{"compound": "Sr2P2O7", "space_group": "C2/m", "system": "Sn substituting for P, 25% Sn", "method": "BLYP", "net spin magnetic moment per cell [μB]": 1, "maximum atom-resolved spin moment [μB]": 0.174}
{"compound": "Sn3Ge3Si4", "space_group": "Cm, No. 8", "system": "Al_Ge center (next to 1 Ge, 1 Si and 2 Sn), substitution level 1/9", "method": "SevenNet-l3i5 (machine-learned potential)", "substitution energy E_sub [eV]": 0.17}
{"compound": "DyRh2Si2", "space_group": "I4/mmm, No. 139", "measured": "ordered moment 9.9 μB (for Dy, neutron powder diffraction)", "method": "PBEsol", "maximum atom-resolved spin moment [μB]": 4.726}
{"compound": "Sn5Ge3Si4", "space_group": "P3m1, No. 156", "system": "V_Sn⁰ center (site 5 of 5), 36 atoms/cell", "method": "HSE06", "theoretical E_LUMO − E_HOMO [eV]": 0.000}
{"compound": "LiSrHTa2O7", "space_group": "Ama2, No. 40", "system": "Ru_Ta center (6-fold site), 25% Ru-doped", "method": "TASK", "remark": "doubtful: differences from other cells or methods may come from unequal k-meshes, smearings or other settings", "maximum atom-resolved spin moment [μB]": 2.076}
{"compound": "Mg3S2Se", "space_group": "Immm, No. 71", "method": "r²SCAN+D4", "theoretical E_g [eV]": 2.93}
{"compound": "TaNbWCo9", "space_group": "Amm2, No. 38", "system": "W_Co⁰ center (next to 8 Co, 2 Nb, 1 Ta and 1 W), pure-element reservoirs, 24-atom supercell", "method": "PET-OMat-S (machine-learned potential)", "defect formation enthalpy ΔH_f [eV]": 1.36}
{"compound": "A15 V3Au", "space_group": "Pm-3n", "method": "r²SCAN-L", "electronic DOS in a window of about ±0.4 eV centered on the Fermi energy [states/eV per atom]": 1.420}
{"compound": "MnIr2Ni6", "space_group": "P-1, No. 2", "system": "(001) slab, 10.8 Å thick layer", "method": "MACE-MPA-0 (machine-learned potential)", "remark": "not the ground state", "surface energy γ [J m⁻²]": 2.56}
{"compound": "InGa3PAs3", "space_group": "Pmm2, No. 25", "system": "As_In⁰ center, pure-element reservoirs, 32-atom supercell", "method": "r²SCAN+D4", "defect formation enthalpy ΔH_f [eV]": 2.26}
{"compound": "CrAl4", "space_group": "I4/m", "system": "(001) surface, 10.3 Å film", "method": "PBEsol", "remark": "doubtful", "total magnetic moment per atom [μB/atom]": 0.19}
{"compound": "TaNbInC", "space_group": "P-6m2, No. 187", "method": "HISS", "theoretical E_g [eV]": 0.00}
{"compound": "Rh4Ni3Ge", "space_group": "I4/mmm, No. 139", "method": "PBEsol", "lattice parameter a [angstrom]": 3.814, "cell length c [angstrom]": 13.66, "density ρ [g/cm³]": 11.04, "mean NN distance [angstrom]": 2.545, "minimum atomic pair distance r_min [angstrom]": 2.539}
{"compound": "Ca2PtGe2", "space_group": "C2/m, No. 12", "system": "Sn_Ge center (4-fold site), substitution level 1/12", "method": "r²SCAN", "substitution energy E_sub [eV]": 0.09}
{"compound": "SrLa5Au6", "space_group": "Cmmm, No. 65", "method": "PBEsol", "min. optical phonon freq. at Γ (imag. as negative) [cm^-1]": 20.10}
{"compound": "CsTiSeS2", "space_group": "P-1, No. 2", "method": "PBEsol", "transverse acoustic velocity v_T in polycrystalline form [km s⁻¹]": 1.440, "Θ_D (elastic) [K]": 154.3}
{"compound": "SrMo8C9", "space_group": "Cc", "system": "middle pair", "method": "r²SCAN-L", "electronic DOS in a window of about ±0.4 eV centered on the Fermi energy [states/eV per atom]": 0.472}
{"compound": "stishovite (SiO2)", "measured": "volume 7.75 Å³/atom (diffraction)", "method": "SevenNet-l3i5 (machine-learned potential)", "volume [Å³ per atom]": 8.0}
{"compound": "In3GaV4O16", "space_group": "C2, No. 5", "method": "B1WC", "theoretical E_g [eV]": 3.02}
{"compound": "LiAgC2", "space_group": "P-6m2, No. 187", "system": "(11-20) slab, 7.5 Å thick layer", "method": "r²SCAN", "mean NN distance [angstrom]": 1.674, "z_max − z_min of the slab's atomic positions [angstrom]": 6.147, "minimum atomic pair distance r_min [angstrom]": 1.239}
{"compound": "Pt9CuSn2", "space_group": "P4/mmm", "system": "neutral Cu-on-Pt antisite (site 3 of 4), 24-atom cell", "method": "HSE06", "electronic DOS in a window of about ±0.4 eV centered on the Fermi energy [states/eV per atom]": 0.492}
{"compound": "ZrNi3Ge2Si2", "space_group": "Pm, No. 6", "system": "Ni_Zr⁰ center, 32 atoms/cell", "method": "LDA", "electronic DOS in a window of about ±0.4 eV centered on the Fermi energy [states/eV per atom]": 0.496}
{"compound": "CaY2Cu2Al7", "space_group": "R-3m, No. 166", "system": "Ga_Al center (6-fold site), substitution level 1/28", "method": "r²SCAN", "electronic DOS in a window of about ±0.4 eV centered on the Fermi energy [states/eV per atom]": 0.368}
{"compound": "TiCoAs", "space_group": "Pnma, No. 62", "system": "(010) slab, 7.3 Å thick layer", "method": "r²SCAN+rVV10", "surface energy γ [J m⁻²]": 2.53}
{"compound": "Ca4LuB3O10", "space_group": "Cm, No. 8", "system": "Ge_B center (site 2 of 2), substitution level 1/6", "method": "DSH", "theoretical E_LUMO − E_HOMO [eV]": 3.599, "net spin magnetic moment per cell [μB]": 1, "maximum atom-resolved spin moment [μB]": 0.131}
{"compound": "MgHgSi2As4", "space_group": "I-4", "system": "Ga substituting for Si (site 2 of 2), 1 in 16", "method": "PET-MAD-S 1.6 (machine-learned potential)", "substitution energy E_sub [eV]": -0.42}
{"compound": "BaZnIn6", "space_group": "P4/mmm", "system": "neutral H interstitial, 32-atom cell", "method": "r²SCAN", "maximum change in position of a host atom [angstrom]": 0.226}
{"compound": "Al3GaSb2As2", "space_group": "Amm2, No. 38", "method": "PBEsol", "volume [Å³ per atom]": 27.2}
{"compound": "La2Rh2Ga", "space_group": "Cmce, No. 64", "method": "PET-OMat-S (machine-learned potential)", "min. optical phonon freq. at Γ (imag. as negative) [cm^-1]": 53.55}
{"compound": "Na3NbS2Se2", "space_group": "Fmm2", "system": "neutral Se-on-Nb antisite, 32-atom cell, from the pure elements", "method": "MACE-MPA-0+D3(BJ) (machine-learned potential)", "defect formation enthalpy ΔH_f [eV]": 3.55}
{"compound": "SrRu2SiP", "space_group": "I4mm", "method": "PET-MAD-S 1.6 (machine-learned potential)", "formation energy per atom [eV per atom]": -0.90}
{"compound": "BaScAuS3", "space_group": "P2_1/m, No. 11", "system": "(010) slab, 7.8 Å thick layer", "method": "HSE06", "EA [eV]": 2.93}